compound, symmetry, case, functional, remark, result, observed
HfTiZrNbO8, P2, -, LDA, -, density of states N(E) averaged over approximately EF ± 0.4 eV 0.336 states/eV per atom; DOS spin polarization near EF 28.11 %; maximum spin magnetic moment on a single atom 0.261 μB; mixing energy relative to Hf2ZrNbO8 and Ti2ZrNbO8 in the C222 structure 2.394 meV per atom, -
TaSiC2, P3m1, -, GGA-PBEsol, -, density of states N(E) averaged over approximately EF ± 0.4 eV 0.316 states/eV per atom, -
C15 ZrMo2, Fd-3m, "Nb substituting for Mo, 6.25% Nb", r²SCAN, -, density of states N(E) averaged over approximately EF ± 0.4 eV 0.608 states/eV per atom, -
MgZn2-type ZrRe2, -, "neutral Re vacancy (site 1 of 2), 36-atom cell", GGA-PBE, -, density of states N(E) averaged over approximately EF ± 0.4 eV 0.897 states/eV per atom, -
ZrNbCN, R3m, "substitutional B on the C site, 25% B", LDA, -, density of states N(E) averaged over approximately EF ± 0.4 eV 0.333 states/eV per atom, -
Ta4C3Si, P6_3/mmc, "substitutional As on the Si site, 16.7% As", GGA-PBEsol, -, density of states N(E) averaged over approximately EF ± 0.4 eV 0.360 states/eV per atom, -
SrCuP, P6_3/mmc, "substitutional Ni on the Cu site, 25% Ni", GGA-PBEsol, -, density of states N(E) averaged over approximately EF ± 0.4 eV 0.286 states/eV per atom, -
FePd, P6_3/mmc, -, LDA, -, density of states N(E) averaged over approximately EF ± 0.4 eV 0.909 states/eV per atom; DOS spin polarization near EF -59.67 %; maximum spin magnetic moment on a single atom 2.861 μB, "FePd (CuAu type, P4/mmm): ordered moment 2.9 μB (for Fe, ordered state)"
TaNb2N3, P-6m2, "neutral C at an interstitial site, 24-atom cell", GGA-PBE, -, density of states N(E) averaged over approximately EF ± 0.4 eV 0.204 states/eV per atom, -
CoNi4Si10, Immm, "substitutional Ag on the Ni site (site 2 of 2), 1 in 8", PW91, -, density of states N(E) averaged over approximately EF ± 0.4 eV 0.270 states/eV per atom, -
Zr3Ti5N4, Amm2, "neutral N vacancy (next to 4 Ti and 2 Zr), 24-atom cell", GGA-PBE, -, density of states N(E) averaged over approximately EF ± 0.4 eV 0.633 states/eV per atom, -
NbSSe, -, free-standing 2D crystal, WC, -, density of states N(E) averaged over approximately EF ± 0.4 eV 0.698 states/eV per atom, -
L12 Pd3Pt, Pm-3m, -, WC, doubtful, density of states N(E) averaged over approximately EF ± 0.4 eV 1.552 states/eV per atom, -
MoSiC2, P-4m2, "substitutional Ga on the Mo site, 1 in 8", GGA-PBEsol, -, density of states N(E) averaged over approximately EF ± 0.4 eV 0.584 states/eV per atom, -
TaMoC2, P-6m2, -, r2SCAN+rVV10, -, density of states N(E) averaged over approximately EF ± 0.4 eV 0.479 states/eV per atom, -
HfWO4, Pc, "N substituting for O (site 4 of 4), 1 in 16", r²SCAN, -, density of states N(E) averaged over approximately EF ± 0.4 eV 0.348 states/eV per atom, -
RbW2O6, Fm-3m, "neutral W vacancy, 36-atom cell", GGA-PBEsol, doubtful, density of states N(E) averaged over approximately EF ± 0.4 eV 0.294 states/eV per atom, -
SrSi2, R-3m, -, r²SCAN, -, density of states N(E) averaged over approximately EF ± 0.4 eV 0.157 states/eV per atom, -
Sr2NbPbO6, P4/mmm, -, GGA-PBE, -, density of states N(E) averaged over approximately EF ± 0.4 eV 0.100 states/eV per atom, -
α-Sn, Fd-3m, -, GGA-PBE, -, density of states N(E) averaged over approximately EF ± 0.4 eV 0.078 states/eV per atom, -
ZrAlN2, P-3m1, "substitutional C on the N site, 25% C", r²SCAN, -, density of states N(E) averaged over approximately EF ± 0.4 eV 0.191 states/eV per atom, -
rock-salt ZrN, Fm-3m, "neutral N vacancy, 32-atom cell", AM05, -, density of states N(E) averaged over approximately EF ± 0.4 eV 0.353 states/eV per atom, -
BaMn2As2, I4/mmm, -, GGA-PBE, not the ground state, density of states N(E) averaged over approximately EF ± 0.4 eV 0.723 states/eV per atom; DOS spin polarization near EF -19.02 %; maximum spin magnetic moment on a single atom 2.089 μB, "ordered moment 3.88 μB (tetragonal ThCr2Si2-type, for Mn, 10 K, neutron powder diffraction)"
Ti2CN, P4/mmm, -, GGA-PBEsol, -, density of states N(E) averaged over approximately EF ± 0.4 eV 0.299 states/eV per atom, -
InAl4, I4/mmm, -, r²SCAN, "doubtful: the k-mesh, or the interpolation on it, may be too coarse", density of states N(E) averaged over approximately EF ± 0.4 eV 0.412 states/eV per atom, -
BiNb2SbS4, P-3m1, "substitutional Cl on the S site (site 2 of 2), 1 in 16", GGA-PBEsol, doubtful, density of states N(E) averaged over approximately EF ± 0.4 eV 0.272 states/eV per atom, -
ZrMoS4, P-6m2, under -1.6% of biaxial strain in the (0001) plane, LDA, -, density of states N(E) averaged over approximately EF ± 0.4 eV 0.198 states/eV per atom, -
MgPt2In3, R3m, "neutral Mg vacancy, 24-atom cell", GGA-PBE, -, density of states N(E) averaged over approximately EF ± 0.4 eV 0.419 states/eV per atom, -
HfTaN2, P-6m2, "Se substituting for N, 1 in 18", GGA-PBE, -, density of states N(E) averaged over approximately EF ± 0.4 eV 0.328 states/eV per atom, -
AuSbTe2, R3m, "substitutional Pb on the Au site, 1 in 7", GGA-PBEsol, -, density of states N(E) averaged over approximately EF ± 0.4 eV 0.539 states/eV per atom, -
D03 Fe3Si, -, -, GGA-PBE, -, density of states N(E) averaged over approximately EF ± 0.4 eV 0.808 states/eV per atom; DOS spin polarization near EF 31.51 %; maximum spin magnetic moment on a single atom 2.424 μB, ordered moment 1.2 μB (for Fe)
Ag2NiSn, P4/nmm, "Cd substituting for Ag (13-fold site), 12.5% Cd", GGA-PBEsol, -, density of states N(E) averaged over approximately EF ± 0.4 eV 0.439 states/eV per atom, -